Computed values

Q: What does rev-vdW-DF2 give for a 2D sheet of rhombohedral Ga₂GeTe₄ (R3m, #160) (2L) (remark: doubtful)?
A: The work function φ is 5.02 eV.

Q: What does GGA-PBE give for the (11-20) surface of Rb2PtC2 (P-3m1) (5.5 Å film)?
A: The γ_surf is 0.21 J/m^2.

Task: estimate the r²SCAN result for a neutral P vacancy (next to 6 Ag and 3 Ca) in Ca3Ag3AsP2 (P3) (27-atom cell, from the pure elements).
Answer: E_f 2.38 eV

Q: What does GGA-PBE give for orthorhombic AsCoRh (010) (Pnma, #62) (slab thickness = 5.7 Å)?
A: The density of electronic states g(E) within roughly 0.2 eV on either side of the Fermi level is 1.027 states/eV per atom, the DOS spin polarization near EF is -37.62 % and the highest spin magnetic moment among all atomic sites is 0.852 μ_B.

Q: What does GGA-PBE give for monoclinic ordered Ga₁.₅Al₀.₅S₃ (010) (Cm, #8) (slab thickness = 5.5 Å) (remark: doubtful: the cells may differ in a second way, such as a distortion that only some of them made, so their differences needn't come from the stated change)?
A: The ionization potential is 5.86 eV.

Task: estimate the SevenNet-l3i5+D3(BJ) (machine-learned potential) result for RbSbF6 (R-3).
Answer: cell volume per atom 16.5 Å3/atom

Q: What does GGA-PBEsol give for 2H-AuAlO2 (P63/mmc)?
A: The lattice parameter along the a axis is 2.898 angstrom and the cell length c is 12.17 angstrom.

Task: estimate the rVV10 result for monoclinic ordered W₀.₅Mo₀.₅O₃ (Pm, #6) (biaxially strained by +3% in the ordered crystal's own (001) plane).
Answer: theoretical widest DOS gap near the Fermi level EF 1.854 eV and theoretical E_gap (HOMO-LUMO) 1.854 eV

Q: What does PBE+D3(BJ) give for a 2D sheet of monoclinic Se₄SnV (C2/m, #12) (2L)?
A: The mean NN distance is 2.527 angstrom, the height difference Δz between the highest and lowest atoms is 8.972 angstrom and the avg. interlayer spacing is 5.795 angstrom.

Task: estimate the GGA-PBEsol result for tetragonal AgAl₂Co (P4/mmm, #123).
Answer: elastic stiffness c12 82.39 GPa, elastic stiffness c13 115.9 GPa, elastic stiffness c33 148.6 GPa, elastic stiffness c44 76.09 GPa and highest spin magnetic moment among all atomic sites 0.530 μ_B

Task: estimate the GGA-PBEsol result for a neutral vacancy on the N sublattice in rock salt NZr (Fm3̄m, #225) (54-atom host supercell).
Answer: density of electronic states g(E) within roughly 0.4 eV on either side of the Fermi level 0.341 states/eV per atom

Task: estimate the GGA-PBE result for 2H-CuO₂Sc.
Answer: theoretical bandgap 2.36 eV
In experiments on CuO2Sc (3-layer polytype, R-3m), the optical gap is 3.88 eV (powder, UV-vis absorption spectra).

Q: What does HSE give for a S-for-Cl substitution in a sheet of ordered VCl₁.₅Br₁.₅ (8.33% S doping) (remark: doubtful: the cells may differ in a second way, such as a distortion that only some of them made, so their differences needn't come from the stated change)?
A: The EA is 5.52 eV.

Q: What does PBE+D3(BJ) give for a neutral vacancy on the W sublattice (next to 6 Se) in hexagonal SSeW (P6̄m2, #187) (24-atom host supercell)?
A: The theoretical E_gap (HOMO-LUMO) is 0.000 eV.

Task: estimate the GGA-PBEsol result for a Ca-for-K substitution in cubic K₂NbO₆Ta (Fm3̄m, #225) (sublattice concentration 1/8) (remark: doubtful: the cell's symmetry or starting geometry may have kept it from a lower structure).
Answer: substitution energy -2.09 eV

Q: What does GGA-PBE give for trigonal Ir₂Ni (P3̄m1, #164)?
A: The density of electronic states g(E) within roughly 0.2 eV on either side of the Fermi level is 1.352 states/eV per atom, the mean Fermi velocity ⟨vF⟩ is 3.797 10⁵ m/s, the DOS spin polarization near EF is -9.96 % and the highest spin magnetic moment among all atomic sites is 0.173 μ_B.

Q: What does GGA-PBE give for an In-for-Si substitution (site 1 of 8) in monoclinic C₇GeSi₈ (Pm, #6) (sublattice concentration 1/16)?
A: The lattice parameter along the a axis is 7.743 angstrom, the length of lattice vector b is 3.154 angstrom, the cell length c is 7.788 angstrom, the ⟨d⟩ from the doped site to its 4 NNs is 2.203 angstrom and the change in average atomic volume is 2.817 %.

Q: What does GGA-PBEsol give for hexagonal CoW (P6̄m2, #187)?
A: The E_form is 0.22 eV atom⁻¹.

Q: What does r²SCAN give for cubic PdSi (001) (P2₁3, #198) (slab thickness = 4.8 Å)?
A: The work function φ is 4.72 eV.

Q: What does PBEsol+D3(BJ) give for rhombohedral CdO₆P₂Zn (R3, #146) (remark: doubtful: it includes the strain energy of another functional's geometry)?
A: The energy relative to the composition-weighted average of CdPO₃ and ZnPO₃ in their R3 forms is 13.42 meV atom⁻¹.

Task: estimate the revPBE result for Nb3W3C5 (Cm).
Answer: density of electronic states g(E) within roughly 0.4 eV on either side of the Fermi level 0.402 states/eV per atom

Q: What does r²SCAN give for a 2D sheet of trigonal Ni₂PS₆Sb (P31m, #157) (1-layer)?
A: The highest spin magnetic moment among all atomic sites is 0.834 μ_B.

Q: What does SevenNet-0 (machine-learned potential) give for monoclinic AgAu₅In₂O₄ (Pm, #6) (remark: doubtful: the cell and its end members may not have kept one structure)?
A: The energy relative to the composition-weighted average of InAu₃O₂ and InAg₃O₂ in their Pmma forms is -10.40 meV atom⁻¹.

Q: What does PBE+D3 give for monoclinic GeO₆Te₂ (010) (P2₁/c, #14) (slab thickness = 13.8 Å)?
A: The ionization potential is 6.44 eV.

Q: What does r²SCAN give for a neutral vacancy on the Zn sublattice (site 1 of 2) in trigonal ordered Cd₀.₅Zn₀.₅O (P3m1, #156) (32-atom host supercell)?
A: The theoretical E_gap (HOMO-LUMO) is 0.000 eV.

Task: estimate the GGA-PBEsol result for the (100) surface of BaClBr (P4/nmm) (12.3 Å film).
Answer: ionization potential 7.52 eV

Task: estimate the GGA-PBEsol result for rhombohedral ordered Si₀.₅Ge₀.₅ (101̄0) (R3̄m, #166) (d_slab = 5.7 Å, hydrogen termination).
Answer: EA 3.35 eV

Task: estimate the r²SCAN result for a Sn-for-Sc substitution in hexagonal S₂ScTl (P6₃/mmc, #194) (+1% biaxial strain in the (0001) plane, 1/8 doping).
Answer: substitution energy 4.85 eV

Task: estimate the optB88-vdW result for orthorhombic Ir₃Li (100) (Imm2, #44) (slab thickness = 4.0 Å) (remark: doubtful: it includes the strain energy of another functional's geometry).
Answer: γ_surf 2.97 J/m^2

Q: What does GGA-PBEsol give for a Bi-for-S substitution (site 1 of 2) in trigonal ordered HgS₀.₅Se₀.₅ (P3m1, #156) (sublattice concentration 1/8) (remark: doubtful: the moment doesn't fit the electron count, so bands are partly filled on this k-mesh)?
A: The net magnetic moment of the simulation cell (spin only) is 0.665 μ_B and the highest spin magnetic moment among all atomic sites is 0.097 μ_B.

Task: estimate the GGA-PBEsol result for layered hexagonal AlN (101̄0) (P6₃/mmc, #194) (slab thickness = 8.6 Å).
Answer: EA 2.95 eV
Experimentally, AlN (wurtzite, P63mc) has an electron affinity of 1.9 eV (298 K).

Q: What does HSE give for NbVO4 (I41md)?
A: The highest spin magnetic moment among all atomic sites is 1.465 μ_B.